{"compound": "AuGd3O6", "space_group": "P-1, No. 2", "method": "r2SCAN", "volume [Å³/atom]": 14.1, "measured": "volume 14.15 Å³/atom (diffraction)"}